Computed values

With LDA, we obtain for AlAsGaSb (Pmm2) a formation energy of -0.26 eV per atom.

With rigid-ion Morse (force field), we obtain for the barium strontium zirconium oxide BaSr2Zr3O9 (P-3m1) a bulk modulus of 181 GPa.

With WC, we obtain for a sheet of MnCl2 (on the lattice of MgCl2) an ionization potential of 6.16 eV.

With PBEsol, we obtain for the lanthanum yttrium oxide LaYO3 (P3m1) (under biaxial strain of -3.6% in the (0001) plane, other dimensions fixed) a mean distance to the nearest neighbour of 2.264 Å.

With r2SCAN, we obtain for the cadmium sulfide CdS (P3m1) a calculated smallest direct gap of 1.560 eV. In experiments on CdS (P63mc), the band gap is 2.4 eV (bulk).

Calculations on WTiO4 (Cmmm) with PBE yield a volume of 11.0 Å³ per atom.

With LDA, we obtain for the lead aluminum niobium oxide Pb2AlNbO6 (P4/mmm) a formation energy of -2.53 eV per atom.

Calculations on the zirconium titanium oxide ZrTiO4 (I-4m2) (uniaxially strained by -3% along [001]) with GW (G0W0@PBEsol) yield a calculated band gap of 3.69 eV. Measurements on unstrained ZrTiO4 (alloy, Pbcn) find a band gap of 3.65 eV (diffuse reflectance at room temperature).

Calculations on SbNbC2 (P63mc) with PET-MAD-S 1.6 (machine-learned potential) (remark: doubtful: it relaxed to a cell whose proportions differ from the given one's by over 8%) yield a bulk modulus of 74 GPa.

With vdW-DF-cx, we obtain for 1T-TaSe2 (P-3m1) a calculated band gap of 0.00 eV. When TaSe2 (2H, P63/mmc) is measured, the band gap is 0 eV (a metal, no gap).

Calculations on the scandium silver tin nitride Sc2AgSnN4 (P-6m2) with vdW-DF-C09 (remark: doubtful: it includes the strain energy of another functional's geometry) yield a formation energy of -0.84 eV per atom.

Calculations on AlGaIn4S3Se3 (Cm) (+1% isotropic strain within the (001) plane) with PBE+D3(BJ) yield a volume of 23.6 Å³ per atom.

With EAM (force field), we obtain for the Ti-Co-Cu compound Ti2CoCu (P4mm) (remark: without LO-TO splitting) a highest zone-center phonon frequency of 277 cm⁻¹.

Calculations on the hafnium titanium oxide HfTi3O8 (P2) with r2SCAN yield a shortest distance from O to its first shell of neighbours of 1.871 Å and a longest distance from O to its first shell of neighbours of 2.152 Å.

With PET-OMAD-S (machine-learned potential), we obtain for In4SbP3 (P-43m) a Vickers hardness (empirical estimate) of 4.167 GPa, a longitudinal speed of sound in a polycrystal of 4.285 km/s, a transverse speed of sound in a polycrystal of 2.329 km/s and an elastic Debye temperature of 256.3 K.

Calculations on Li2CdSiO4 (C2/m) with PET-OMAD-S (machine-learned potential) yield a volume of 9.6 Å³ per atom. As measured, Li2CdSiO4 (Pnma) has a volume of 11.11 Å³/atom (diffraction).

Calculations on the lanthanum lead hafnium oxide La2PbHfO6 (R-3) with PBE yield a lattice constant a of 6.206 Å, a lattice constant c of 14.90 Å, a density of 7.615 g/cm³, a mean distance to the nearest neighbour of 2.200 Å, a shortest distance from O to its first shell of neighbours of 2.102 Å and a longest distance from O to its first shell of neighbours of 2.102 Å.

With PET-OMat-S+D3(BJ) (machine-learned potential), we obtain for cinnabar (HgS) (under biaxial strain of -3% in the (0001) plane, other dimensions fixed) a lowest optical phonon at the zone centre (negative if imaginary) of 39.18 cm⁻¹.

With PBEsol, we obtain for Na3LiNb4O12 (C2) (-0.75% biaxial strain in the (001) plane) (remark: doubtful) a mean electron effective mass of 3.19 electron masses.

Calculations on Y2GeSnO7 (Cm) with PBE yield a lowest optical phonon at the zone centre (negative if imaginary) of 80.48 cm⁻¹.

Calculations on a sheet of Mn2SeTe with RPBE yield a density of states within about 0.2 eV of the Fermi level of 0.552 states/eV per atom, a spin polarisation near the Fermi level of 44.68 % and a largest spin moment on one atom of 1.515 μB.

With PBEsol, we obtain for AsGaIn2Sb2 (Pmn21) a volume of 30.4 Å³ per atom.

With PBE, we obtain for C2HfSi (P3m1) (lattice fixed to that of TiSiC2) a mean distance to the nearest neighbour of 1.927 Å and a mean distance from the Hf site to its 4 nearest neighbours of 2.057 Å.

With HSE06, we obtain for Pb2SSe (R-3m) (+3% biaxial strain in the (11-20) plane) a calculated band gap of 0.77 eV. As measured, unstrained PbS0.5Se0.5 (alloy, Fm-3m) has a band gap of 0.33 eV (300 K).

Calculations on C8Si7Zr (P3m1) with PBEsol yield a hole mass (harmonic mean over directions) of 0.295 m_e.

Calculations on cubic perovskite F3KNi (under biaxial strain of +3% in the (001) plane, other dimensions fixed) with HSE06 yield a net magnetic moment of 0.00 μB per atom.

Calculations on the titanium vanadium oxide Ti3VO8 (C2/m) (uniaxially strained by +3% along [010]) with PBEsol yield a calculated band gap of 0.00 eV.

Calculations on the indium gallium nitride InGa2N3 (P3m1) (uniaxially strained by +2.4% along [1-100]) with MACE-MPA-0 (machine-learned potential) yield an energy relative to the unstrained cell of 4.275 meV/atom and a uniaxial stress, positive in tension of 4.352 GPa.

With PBE+D3, we obtain for cuprite (Cu2O) (+4.5% isotropic strain within the (001) plane) a lowest optical phonon at the zone centre (negative if imaginary) of 69.99 cm⁻¹.

Calculations on the Ta-Nb-Al compound TaNbAl6 (Cmmm) (under biaxial strain of -2.25% in the (010) plane, other dimensions fixed) with MACE-MPA-0 (machine-learned potential) (remark: without LO-TO splitting) yield a highest zone-center phonon frequency of 423 cm⁻¹.

Calculations on half-Heusler NiSbTb (F-43m) with r2SCAN yield a net magnetic moment of 2.00 μB per atom.

Calculations on the molybdenum tantalum sulfide Mo3TaS8 (P-6m2) with GFN1-xTB (tight binding) (remark: doubtful: it relaxed to a cell whose proportions differ from the given one's by over 8%; without LO-TO splitting) yield a highest zone-center phonon frequency of 407 cm⁻¹.